ZrMo2SiC4 (P3m1, #156), +0.5% (11-20) biaxial strain
functional: PBEsol
average volume per atom: 13 Å^3/atom

BaAuNiF6 (C2, #5)
functional: r2SCAN
remark: doubtful: the cells may be in different spin or electronic states, so their differences needn't come from the stated change
net spin moment: 0.1 μB per atom

Sc2CoAl (P4/mmm)
functional: MACE-MPA-0 (machine-learned potential)
modulus of rigidity (Hill average): 48.20 GPa
isotropic Young's modulus in the Voigt–Reuss–Hill (VRH) scheme: 122.5 GPa
elastic tensor component C11: 145.3 GPa
elastic tensor component C12: 60.27 GPa
elastic tensor component C13: 68.70 GPa
elastic tensor component C33: 119.2 GPa

ordered Hf0.75Ti0.25Se1.25Te0.75 (P3m1, #156)
functional: HSE06+D3(BJ)
remark: doubtful: it includes the strain energy of another functional's geometry
formation enthalpy: -1.3 eV/atom

TaFe4Hg (F-43m, #216)
functional: LDA
average volume per atom: 12 Å^3/atom

ZrTiSnS6 (P3m1)
functional: r²SCAN0
calculated lowest direct bandgap: 2.304 eV

PtAuS2 (P2/m, #10)
functional: mBEEF
remark: doubtful: it includes the strain energy of another functional's geometry
formation enthalpy: -0.2 eV/atom

AuAlS2 (I-42d, #122)
functional: PBE0
calculated lowest direct bandgap: 2.314 eV

Ti2FeIr (P4/mmm, #123)
functional: WC
formation enthalpy: -0.7 eV/atom

Ta2Mo9 (C2/m)
functional: r2SCAN
minimum first-shell distance around Ta: 2.778 Å
d_max from Ta to its first coordination shell: 2.781 Å

C26H16O2 (P2_1/c, #14), under 1.5 GPa pressure
functional: rVV10
average volume per atom: 9 Å^3/atom
experimental value: C26H16O2 (P21/c) at ambient pressure: volume = 10.26 Å³/atom (296 K, diffraction)

ordered Hf0.5Ti0.5Rh3In2 (Amm2, #38), +2% (001) biaxial strain
functional: r2SCAN
calculated energy gap: 0.0 eV

U2Ni3Al (P6_3/mmc, #194), +2.4% [11-20] uniaxial strain
functional: PBEsol
average volume per atom: 15 Å^3/atom

PrRhSi (P4/nmm, #129)
functional: PET-OMat-S (machine-learned potential)
modulus of rigidity (Hill average): 41.46 GPa
isotropic Young's modulus in the Voigt–Reuss–Hill (VRH) scheme: 99.44 GPa
elastic tensor component C11: 172.7 GPa
elastic tensor component C12: 66.29 GPa
elastic tensor component C13: 39.53 GPa
elastic tensor component C33: 35.75 GPa

Pb2ZnS2Se (Cmc2_1, #36), -0.5% (001) biaxial strain
functional: N12-SX
calculated lowest direct bandgap: 2.300 eV

Ga3AlPBi3 (Pmm2)
functional: r2SCAN
lattice parameter a: 4.315 Å
b: 4.335 Å
lattice constant c: 12.29 Å
mass density: 6.460 g/cm3
mean nearest-neighbor separation: 2.624 Å